Simulation summary

Task: estimate the DFT-r2SCAN result for B2 WMo (-4.5% strain applied along the [111] axis).
Answer: density of states within about 0.2 eV of the Fermi level 0.469 states/eV per atom, energy relative to the unstrained cell 41.09 meV/atom and uniaxial stress, positive in tension -19.31 GPa

Q: What does DFT-r2SCAN give for orthorhombic VTiGe₂ (Amm2, #38) (at the lattice parameters of HfTiGe₂)?
A: The density of states within about 0.2 eV of the Fermi level is 0.731 states/eV per atom and the mean Fermi velocity is 3.064 10⁵ m/s.

Q: What does SCAN give for Li2CdSi (P-6m2)?
A: The density of states within about 0.2 eV of the Fermi level is 0.450 states/eV per atom and the mean Fermi velocity is 8.324 10⁵ m/s.

Task: estimate the DFT (LDA) result for monoclinic MnPTe₃ (C2/m, #12).
Answer: density of states within about 0.2 eV of the Fermi level 0.513 states/eV per atom and largest spin moment on one atom 3.030 μB

Task: estimate the DFT-PBEsol result for orthorhombic WNbC₂ (Pmm2, #25) (at the lattice parameters of WVC₂).
Answer: density of states within about 0.2 eV of the Fermi level 0.527 states/eV per atom and mean Fermi velocity 4.211 10⁵ m/s

Q: What does SCAN give for tetragonal BaFe₂As₂ (I4/mmm, #139) (remark: doubtful)?
A: The density of states within about 0.2 eV of the Fermi level is 0.568 states/eV per atom.

Task: estimate the DFT-PBE result for orthorhombic TaMo (Cmmm, #65) (+2.25% biaxial strain parallel to (100), zero out-of-plane strain).
Answer: density of states within about 0.2 eV of the Fermi level 0.782 states/eV per atom, mean Fermi velocity 6.128 10⁵ m/s, energy relative to the unstrained cell 25.71 meV/atom and mean in-plane stress, positive in tension 10.40 GPa

Q: What does DFT-PBE give for cubic In₂O (Pn3̄m, #224)?
A: The density of states within about 0.2 eV of the Fermi level is 0.489 states/eV per atom, the elastic constant C11 is 49.01 GPa, the elastic constant C12 is 33.45 GPa and the elastic constant C44 is -17.06 GPa.

Q: What does revPBE+SOC give for monoclinic TaMo₃N₄ (C2/m, #12)?
A: The density of states within about 0.2 eV of the Fermi level is 0.468 states/eV per atom.

Task: estimate the DFT (LDA) result for cubic AgRu₃ (Pm3̄m, #221).
Answer: density of states within about 0.2 eV of the Fermi level 2.027 states/eV per atom, mean Fermi velocity 2.760 10⁵ m/s and largest spin moment on one atom 0.001 μB

In experiments on NbN (Fm-3m), the shear modulus is 165 GPa (Voigt average of elastic constants measured by neutron scattering), the Young's modulus is 360 GPa (cubic, 298 K), the C11 is 608 GPa (295 K, neutron scattering), the C12 is 134 GPa (295 K, neutron scattering) and the C44 is 117 GPa (295 K, neutron scattering).
Task: estimate the DFT-PBE result for NbN (Fm-3m).
Answer: density of states within about 0.2 eV of the Fermi level 0.501 states/eV per atom, shear modulus (Hill average) 124.3 GPa, Young's modulus (Hill average) 328.8 GPa, elastic constant C11 643.4 GPa, elastic constant C12 141.2 GPa and elastic constant C44 74.41 GPa

Q: What does DFT-PBEsol give for CuCd4As3 (P-6m2) (at 1 GPa)?
A: The density of states within about 0.2 eV of the Fermi level is 0.332 states/eV per atom.

Q: What does DFT-PBE give for cubic RuSi₂ (Fm3̄m, #225) (at the lattice parameters of CoSi₂)?
A: The density of states within about 0.2 eV of the Fermi level is 0.605 states/eV per atom, the elastic constant C11 is 316.3 GPa, the elastic constant C12 is 357.4 GPa and the elastic constant C44 is -40.38 GPa.

Q: What does DFT (LDA) give for monoclinic Sc₃CoBC₃ (Cm, #8) (+1.5% strain applied along the [100] axis)?
A: The density of states within about 0.2 eV of the Fermi level is 0.422 states/eV per atom, the energy relative to the unstrained cell is 1.945 meV/atom and the uniaxial stress, positive in tension is 4.238 GPa.

Task: estimate the rev-vdW-DF2 result for tetragonal Hf₂Cd (I4/mmm, #139).
Answer: density of states within about 0.2 eV of the Fermi level 0.609 states/eV per atom and mean Fermi velocity 3.681 10⁵ m/s

Q: What does DFT-r2SCAN give for WNb2C3 (P-3m1) (-2% biaxial strain in the (0001) plane)?
A: The density of states within about 0.2 eV of the Fermi level is 0.400 states/eV per atom.

Task: estimate the DFT-PBE result for rhombohedral IrCo (R3̄m, #166) (+0.8% strain applied along the [112̄0] axis) (remark: not the ground state).
Answer: density of states within about 0.2 eV of the Fermi level 1.427 states/eV per atom, mean Fermi velocity 3.823 10⁵ m/s, spin polarisation near the Fermi level -13.30 %, largest spin moment on one atom 1.530 μB, energy relative to the unstrained cell 1.038 meV/atom and uniaxial stress, positive in tension 3.293 GPa

Q: What does GFN1-xTB (tight binding) give for SnGe7 (R3)?
A: The density of states within about 0.2 eV of the Fermi level is 0.348 states/eV per atom.

Q: What does RPBE give for orthorhombic Cd₂Sn₂S₃Te (Pmmm, #47)?
A: The density of states within about 0.2 eV of the Fermi level is 0.198 states/eV per atom.

Q: What does DFT-PBE give for Ni2InSb (Pmn21) (+1.5% uniaxial strain along [010], other dimensions held)?
A: The density of states within about 0.2 eV of the Fermi level is 0.400 states/eV per atom.

Q: What does DFT (LDA) give for PdPb2 (I4/mcm)?
A: The density of states within about 0.2 eV of the Fermi level is 0.508 states/eV per atom.

Task: estimate the DFT-PBEsol result for monoclinic NiCu₅ (C2/m, #12) (biaxially strained by -2.25% in the (001) plane).
Answer: density of states within about 0.2 eV of the Fermi level 0.402 states/eV per atom and mean in-plane stress, positive in tension -8.946 GPa

Task: estimate the r²SCAN+rVV10 result for monoclinic Ti₃Ni₃Al₂ (Pm, #6) (biaxially strained by -1% in the (001) plane).
Answer: density of states within about 0.2 eV of the Fermi level 0.800 states/eV per atom

Task: estimate the DFT-r2SCAN result for cubic ZrSi (F4̄3m, #216) (pressurized to 12 GPa).
Answer: density of states within about 0.2 eV of the Fermi level 0.535 states/eV per atom

Task: estimate the DFT-r2SCAN result for Nb3W3PtAl (R3).
Answer: density of states within about 0.2 eV of the Fermi level 1.123 states/eV per atom

Q: What does WC+SOC give for monoclinic Ti₂HfMoC₄ (C2/m, #12)?
A: The density of states within about 0.2 eV of the Fermi level is 0.340 states/eV per atom.

Q: What does DFT-r2SCAN give for cubic NbP (F4̄3m, #216)?
A: The density of states within about 0.2 eV of the Fermi level is 1.033 states/eV per atom, the mean Fermi velocity is 3.118 10⁵ m/s and the energy relative to the I41md structure is 933.5 meV/atom.

Task: estimate the DFT (LDA) result for rhombohedral La₂MnFeO₆ (R3̄, #148) (+2% strain along the [0001] axis, no transverse cell relaxation) (remark: not the ground state).
Answer: density of states within about 0.2 eV of the Fermi level 0.280 states/eV per atom, spin polarisation near the Fermi level -100 % and largest spin moment on one atom 3.799 μB

Task: estimate the DFT-PBEsol result for tetragonal BaTaPO₂ (P4/mmm, #123).
Answer: density of states within about 0.2 eV of the Fermi level 0.211 states/eV per atom

Task: estimate the DFT-PBEsol result for orthorhombic PtAgCuAl (Pmmm, #47) (+1% strain applied along the [010] axis).
Answer: density of states within about 0.2 eV of the Fermi level 0.366 states/eV per atom, mean Fermi velocity 7.133 10⁵ m/s, energy relative to the unstrained cell 0.226 meV/atom and uniaxial stress, positive in tension 0.700 GPa

Task: estimate the PW91 result for Cu3Au-type Pt₃Zn.
Answer: density of states within about 0.2 eV of the Fermi level 0.988 states/eV per atom

Task: estimate the TPSS result for orthorhombic PdCuSn₈ (C222, #21) (at the lattice parameters of PdAuSn₈).
Answer: density of states within about 0.2 eV of the Fermi level 0.400 states/eV per atom